Calculated properties

Q: What does HSE06@PBE give for La2AlTaO7 (Cmmm)?
A: The calculated E_g is 2.0 eV.

Task: estimate the RPBE result for ordered Hg₀.₁₂₅Mg₀.₈₇₅Te (Pm).
Answer: calculated E_g 1.5 eV

Q: What does HSE06@PBE give for Ag₂PbGeS₄ (I-4)?
A: The calculated E_g is 1.7 eV.
Experimentally, Ag2PbGeS4 (orthorhombic, Ama2) has a band gap of 1.68 eV.

Task: estimate the HSE06@PBE result for Sr₂PbMoO₆ (Fm-3m) (at 4.5 GPa).
Answer: calculated E_g 1.5 eV

Q: What does revPBE give for PbCdTe₂ (R3m)?
A: The calculated E_g is 1.0 eV.

Q: What does PBE0@PBE give for ordered W₀.₅Mo₀.₅SSe (Cm) (+1.2% shear strain between [010] and [001])?
A: The calculated E_g is 1.9 eV.
In experiments on W0.5Mo0.5SSe (alloy, P63/mmc), the optical gap is 1.74 eV (nanostructure, UV-Vis absorbance).

Task: estimate the GGA-PBEsol result for ordered Sn₀.₅Ge₀.₅TiO₄ (Pmmm) (+0.8% uniaxial strain along [001]).
Answer: calculated E_g 1.4 eV

Q: What does r²SCAN give for RuCoNi₂ (Cc) (+1.2% uniaxial strain along [100])?
A: The calculated E_g is 0.0 eV.

Q: What does rVV10 give for ordered Sn₀.₆₂₅Ge₀.₃₇₅O (Cm)?
A: The calculated E_g is 0.8 eV.

Q: What does GLLB-SC give for HfO2 (P42/nmc) (at 10 GPa)?
A: The calculated E_g is 7.7 eV.
Experimentally, HfO2 (phase not stated) at ambient pressure has a band gap of 5.8 eV.

Q: What does HSE06@PBE give for an ultrathin sheet of cadmium(II) iodide (+2% biaxial strain in its plane)?
A: The calculated E_g is 3.4 eV.

Q: What does GGA-PBEsol give for Zn2GeSiN4 (Pc) (-0.5% biaxial strain in the (100) plane)?
A: The calculated E_g is 2.4 eV.

Task: estimate the AM05 result for VTiSi₄ (Amm2).
Answer: calculated E_g 0.0 eV

Task: estimate the GGA-PBE result for La₂Mn₂O₃Se₂ (I4/mmm) (no spin).
Answer: calculated E_g 0.0 eV
In experiments on La2Mn2O3Se2 (I4/mmm), the optical gap is 1.56 eV (single crystal, dark exciton).

Task: estimate the mBJ result for In2Si2O7 (C2/m) (+2% biaxial strain in the (001) plane, other dimensions held).
Answer: calculated E_g 4.7 eV

Task: estimate the HSE06@PBE result for stannic oxide (C2/c).
Answer: calculated E_g 2.5 eV
Experimentally, SnO2 (P42/mnm) has a band gap of 3.6 eV (n-type).